DFT results

- Hg₃Sn₂Se₅ (No. 139): DFT (PBEsol) volume 24 Å³ per atom
- Mn5Ga2Ge (I-4m2), +1% biaxial strain in the (001) plane: r2SCAN meta-GGA (remark: not the ground state) volume 14 Å³ per atom
- Pd3Ni5 (P4/mmm): PET-OMat-S (machine-learned potential) volume 13 Å³ per atom
- ScTiPbN (No. 164): SCAN+rVV10 volume 16 Å³ per atom
- CoPtNi₃Al₅ (No. 107): MACE-MPA-0 (machine-learned potential) volume 12 Å³ per atom
- ZnInAsSe (No. 160), +4.5% (0001) biaxial strain: SevenNet-0 (machine-learned potential) volume 28 Å³ per atom
- HgCdTeSe (No. 123): r2SCAN meta-GGA volume 26 Å³ per atom
- B27-TiB: DFT (PBEsol) volume 10 Å³ per atom [observed: volume 10.67 Å³/atom (diffraction)]